Computed values

When GaAl3N2P2 [Pm] is calculated with DFT (PBEsol), the volume is 14.9 Å³/atom.
We ran HSE06 hybrid DFT on VCu [P4/mmm] and found that its volume is 12.4 Å³/atom.
When calcium disilicide [P4332] is calculated with HISS, the volume is 21.4 Å³/atom. In the lab, CaSi2 (P-3m1) shows a volume of 22.25 Å³/atom (diffraction).
When Ga4BP4Sb [R3m] (at 3 GPa) is calculated with HSE06 hybrid DFT, the volume is 19.5 Å³/atom.
When BeZn2Te3 [P3m1] (at 0.5 GPa) is calculated with r2SCAN meta-GGA, the volume is 26.4 Å³/atom.
When MnCo2Pb3 [Cmmm] is calculated with r2SCAN meta-GGA, the volume is 20.9 Å³/atom.
We ran PET-MAD-S 1.6 (machine-learned potential) on CsCdTlCl6 [P312] and found that its volume is 34.8 Å³/atom.
When potassium orthovanadate [I-42m] ((001) biaxial strain, ε = -2%) is calculated with PET-OMat-S (machine-learned potential), the volume is 20.7 Å³/atom. Measurements on unstrained K3VO4 (I-42m) find a volume of 17.82 Å³/atom (diffraction).
When aluminum thiophosphate [I222] is calculated with r²SCAN+D3(BJ), the volume is 24.2 Å³/atom. Experimentally, AlPS4 (P222) has a volume of 23.99 Å³/atom (diffraction).
We ran r2SCAN meta-GGA on CaPdZnGa2 [I-4m2] and found that its volume is 18.8 Å³/atom.
We ran SevenNet-0 (machine-learned potential) on YAgSeS [P3m1] and found that its volume is 25.2 Å³/atom.
When AgCu2SbTe4 [I-42m] is calculated with DFT (PBEsol), the volume is 28.7 Å³/atom.
We ran PET-MAD-S 1.6 (machine-learned potential) on hcp Ru [P63/mmc] (+2% uniaxial strain along [1-100]) and found that its volume is 13.7 Å³/atom. Measurements on unstrained Ru (P63/mmc) find a volume of 13.57 Å³/atom (diffraction).
We ran PET-OMAD-S+D3(BJ) (machine-learned potential) on In2GaP2As [C2] and found that its volume is 23.7 Å³/atom.
When copper germanium telluride [P31m] is calculated with r2SCAN meta-GGA, the volume is 27.0 Å³/atom.
When ZrAgIn [Cmcm] is calculated with DFT (PBEsol), the volume is 19.8 Å³/atom.
When HfNbAs [P4/nmm] is calculated with PET-OMAD-S (machine-learned potential), the volume is 17.6 Å³/atom.
We ran r2SCAN meta-GGA on Ag3AuSe2 [R32] and found that its volume is 25.7 Å³/atom. Experimentally, Ag3AuSe2 (I4132) has a volume of 20.52 Å³/atom (diffraction).
We ran r2SCAN meta-GGA on KNi2Se2 [I4/mmm] (at 8 GPa) and found that its volume is 17.5 Å³/atom. As measured, KNi2Se2 (I4/mmm) at ambient pressure has a volume of 20.49 Å³/atom (diffraction).
When LiRhSe2 [R-3m] is calculated with DFT (PBEsol), the volume is 18.0 Å³/atom.
When BaAg2S2 [I41/amd] is calculated with Hartree-Fock, the volume is 31.4 Å³/atom. In the lab, BaAg2S2 (P-3m1) shows a volume of 23.97 Å³/atom (diffraction).
When CuAu-ordered GaAlAs2 [P-4m2] is calculated with HSE06 hybrid DFT, the volume is 22.9 Å³/atom.
When LiCa2SbO [P4/mmm] is calculated with MACE-MPA-0 (machine-learned potential), the volume is 20.2 Å³/atom.
When MgTiRuIr [F-43m] is calculated with r2SCAN meta-GGA, the volume is 14.5 Å³/atom.